YMn6Ge6 (P6/mmm)
functional: DFT (PBEsol)
electronic density of states near the Fermi level (within about 0.4 eV): 0.559 states/eV per atom
spin polarization near E_F: 8.32 %
largest atomic spin magnetic moment: 2.011 μ_B
experiment: ordered moment = 1.98 μB (for Mn, 2 K, neutron diffraction)

Sn2Cu2La (P4/nmm, no. 129)
functional: DFT (PBE)
electronic density of states near the Fermi level (within about 0.4 eV): 0.377 states/eV per atom

LaCu2Ge2 (I4/mmm), Si substituting for Ge, 25% Si
functional: DFT (r2SCAN)
electronic density of states near the Fermi level (within about 0.4 eV): 0.271 states/eV per atom

Na3InO2 (Pmmm, no. 47), neutral sodium vacancy (V_{Na}) (12-fold site), 24-atom supercell
functional: DFT (PBE)
electronic density of states near the Fermi level (within about 0.4 eV): 0.294 states/eV per atom

Ta3NbC4 (P-6m2)
functional: DFT (r2SCAN)
electronic density of states near the Fermi level (within about 0.4 eV): 0.382 states/eV per atom

Li2BaSi (Pmmn), neutral Ba vacancy, 32-atom cell
functional: DFT (PBE)
electronic density of states near the Fermi level (within about 0.4 eV): 0.316 states/eV per atom

NbMoSe4 (P-6m2, no. 187), chlorine on the selenium site (Cl_{Se}) (next to 3 Nb), 25% Cl substitution
functional: vdW-DF-cx
remark: doubtful: the average over energy may be far from the value at the Fermi level itself, and can even change the other way
electronic density of states near the Fermi level (within about 0.4 eV): 0.029 states/eV per atom

MoP (P-6m2, no. 187), selenium on the phosphorus site (Se_{P}), 25% Se doping, -0.8% biaxial strain in the (0001) plane
functional: DFT (PBE)
remark: doubtful: the average over energy may be far from the value at the Fermi level itself, and can even change the other way
electronic density of states near the Fermi level (within about 0.4 eV): 0.421 states/eV per atom

Ti5Si3 (P63/mcm), Ge substituting for Si, 8.33% Ge
functional: optB88-vdW
electronic density of states near the Fermi level (within about 0.4 eV): 0.716 states/eV per atom

TiWTa2Ge4Si4 (C222)
functional: WC
electronic density of states near the Fermi level (within about 0.4 eV): 0.356 states/eV per atom

Al2NiRu (P4/mmm, no. 123)
functional: DFT (PBEsol)
electronic density of states near the Fermi level (within about 0.4 eV): 0.371 states/eV per atom
G_VRH: 108.7 GPa
modulus of elasticity (Hill average): 274.4 GPa
C11: 303.5 GPa
C12: 140.5 GPa
C13: 126.4 GPa

δ-CuTi (P4/mmm, no. 123), neutral copper vacancy (V_{Cu}), 32-atom supercell
functional: DFT (r2SCAN)
electronic density of states near the Fermi level (within about 0.4 eV): 1.190 states/eV per atom